Calculated properties

Crystal  Space group  Case  Theory  Remark  Result  experiment
Sr2AlNbO6  Fm-3m  +3% uniaxial strain along [111]  PBEsol  -  lowest optical phonon at the zone centre (negative if imaginary) -54.08 cm⁻¹; mean electronic relative permittivity 4.647; long-wavelength refractive index (mean over directions) 2.156; birefringence (extraordinary less ordinary index) 0.020  -
hexagonal intermetallic Pd5In  P-62m  -  HSE06  -  calculated band gap 0.0 eV  -
tetragonal intermetallic MnFe2Al3  P4/mmm  at 12 GPa  PBEsol  -  lattice constant a 2.794 Å; lattice constant c 8.573 Å; density 6.142 g/cm³; mean distance to the nearest neighbour 2.417 Å; shortest distance from Mn to its first shell of neighbours 2.501 Å; longest distance from Mn to its first shell of neighbours 2.889 Å  -
HfGeSi2O8  Immm  -  PBEsol  -  static permittivity 25  -
orthorhombic strontium cadmium oxide SrCd2O3  Immm  -  LDA  -  volume 14 Å³ per atom  -
NiIr3  Pm-3m  -  PBEsol  doubtful  density of states within about 0.2 eV of the Fermi level 1.438 states/eV per atom  -
orthorhombic Ga (elemental gallium)  Cmcm  at 3 GPa  PBEsol  -  lattice constant a 2.697 Å; lattice constant b 8.522 Å; lattice constant c 3.015 Å; density 6.683 g/cm³; mean distance to the nearest neighbour 2.697 Å; shortest distance from Ga to its first shell of neighbours 2.697 Å  Ga (Cmce) at ambient pressure: density 5.9 g/cm³ (298 K, rounded value); Ga (Cmcm): a = 2.9, b = 8.13, c = 3.17 Å (257 K, diffraction, on the paper's own axes)
tetragonal HfMo2CN2  I4mm  -  PBEsol  -  volume 11 Å³ per atom  -
tetragonal ordered InP0.8Sb0.2  I-4m2  under biaxial strain of -2% in the (001) plane  PBEsol  without LO-TO splitting  top optical phonon 325 cm⁻¹  -
monoclinic ordered Cs0.4Li0.6At  C2/m  -  HSE06  -  calculated smallest direct gap 3.711 eV  -
ZrRhPdAu  Pmmm  -  vdW-DF-cx  -  volume 16 Å³ per atom  -
orthorhombic intermetallic CaAu  Cmcm  -  WC  -  calculated band gap 0.0 eV  -